DFT results

We ran HSE06 hybrid DFT on rhombohedral Fe₃Pt₂Co₃ in R3̄m and found that its volume per atom is 13.3 Å³/atom. When CaAgSn2 in P4/nmm is calculated with r2SCAN meta-GGA, the volume per atom is 24.8 Å³/atom. When tetragonal In₂Ir₂Ca in I4/mmm (+2% uniaxial deformation along [001]) is calculated with r2SCAN meta-GGA, the volume per atom is 21.8 Å³/atom. As measured, HgO (Imm2) at ambient pressure has a volume of 16.13 Å³/atom (diffraction). When NaCl-type HgO (under 8 GPa) is calculated with MS1, the volume per atom is 13.9 Å³/atom. When tetragonal CdAuBaGe₂ in I4̄m2 is calculated with MACE-MPA-0 (machine-learned potential), the volume per atom is 24.1 Å³/atom. We ran DFT-LDA on hexagonal GeSSe in P6₃mc and found that its volume per atom is 19.7 Å³/atom. We ran vdW-DF-cx on trigonal Sc₃As₂Se in P3̄m1 and found that its volume per atom is 20.1 Å³/atom. We ran DFT (PBEsol) on EuNiGe3 in I4mm and found that its volume per atom is 17.9 Å³/atom. We ran DFT (PBEsol) on hexagonal Ga₂Ni₄GdLa in P6̄m2 and found that its volume per atom is 16.9 Å³/atom. We ran r2SCAN meta-GGA on Ni4AuIn in C2/m (at 2.5 GPa) and found that its volume per atom is 12.9 Å³/atom. When cubic RhRb₃H₆ in Fm3̄m is calculated with DFT (PBEsol), the volume per atom is 16.0 Å³/atom. We ran r2SCAN meta-GGA on tetragonal Na₅FCl₄ in I4/mmm and found that its volume per atom is 22.0 Å³/atom.